hexagonal Li3Bi in P6_3/mmc / GGA-PBE / density: 4.515 g/cm³ / mean distance to the nearest neighbour: 2.764 Å / lattice constant a: 4.789 Å / lattice constant c: 8.510 Å / mean distance from the Bi site to its 11 nearest neighbours: 2.962 Å; vs observed: Li3Bi (cubic, Fm-3m): density 5.03 g/cm³ (X-ray)
hexagonal PbSe in P6_3/mmc / GGA-PBEsol / density: 6.806 g/cm³ / mean distance to the nearest neighbour: 2.957 Å / lattice constant a: 5.121 Å / lattice constant c: 6.147 Å / mean distance from the Pb site to its 4 nearest neighbours: 2.986 Å; vs observed: PbSe (Fm-3m): density 8.1 g/cm³ (300 K)
rhombohedral Mn2SbBr in R3m / rev-vdW-DF2 / density: 5.763 g/cm³ / mean distance to the nearest neighbour: 2.542 Å / lattice constant a: 3.720 Å / lattice constant c: 22.47 Å / mean distance from the Sb site to its 3 nearest neighbours: 2.637 Å
GeSnC2 in P-6m2 / rVV10 / density: 4.897 g/cm³ / mean distance to the nearest neighbour: 2.000 Å / lattice constant a: 3.465 Å / lattice constant c: 7.024 Å / mean distance from the Sn site to its 3 nearest neighbours: 2.000 Å
PtSn2S6 in P-3m1 / PBE+D3(BJ) / density: 5.549 g/cm³ / mean distance to the nearest neighbour: 2.517 Å / lattice constant a: 3.632 Å / lattice constant c: 16.37 Å / mean distance from the Pt site to its 6 nearest neighbours: 2.408 Å
rhombohedral CaCo2TiO6 in R32 / GGA-PBEsol / density: 5.371 g/cm³ / mean distance to the nearest neighbour: 1.910 Å / lattice constant a: 5.172 Å / lattice constant c: 12.08 Å / mean distance from the Ti site to its 3 nearest neighbours: 1.922 Å
Pb3ZrTi2S9 in P-3m1 / GGA-PBE / density: 5.118 g/cm³ / mean distance to the nearest neighbour: 2.518 Å / lattice constant a: 6.874 Å / lattice constant c: 8.699 Å / mean distance from the S site to its 2 nearest neighbours: 2.464 Å
cubic Re3MoO12 in Im-3m / GGA-PBE / density: 6.409 g/cm³ / mean distance to the nearest neighbour: 1.893 Å / lattice constant a: 7.598 Å / mean distance from the Re site to its 6 nearest neighbours: 1.895 Å
monoclinic Ta3VO10 in Pm / GGA-PBE / density: 6.549 g/cm³ / mean distance to the nearest neighbour: 1.887 Å / lattice constant a: 6.752 Å / lattice constant b: 3.800 Å / lattice constant c: 7.689 Å / β of the conventional cell: 104.4 °
cubic BaSnO3 / GGA-PBE / density: 6.870 g/cm³ / mean distance to the nearest neighbour: 2.268 Å / lattice constant a: 4.189 Å / mean distance from the Sn site to its 6 nearest neighbours: 2.094 Å; vs observed: density 7.24 g/cm³ (cubic, 298 K), a = 4.115 Å (cubic perovskite)
corundum-type V2O3 in R-3c / GGA-PBE / density: 5.029 g/cm³ / mean distance to the nearest neighbour: 1.974 Å / lattice constant a: 4.917 Å / lattice constant c: 14.18 Å / mean distance from the V site to its 6 nearest neighbours: 2.012 Å; vs observed: density 4.87 g/cm³ (corundum, given as specific gravity), a = 4.942, c = 14.016 Å (diffraction)
trigonal Pb6C5Ge in P3m1 / LDA / density: 9.730 g/cm³ / mean distance to the nearest neighbour: 2.295 Å / lattice constant a: 3.759 Å / lattice constant c: 19.19 Å / mean distance from the Pb site to its first shell of neighbours: 2.282 Å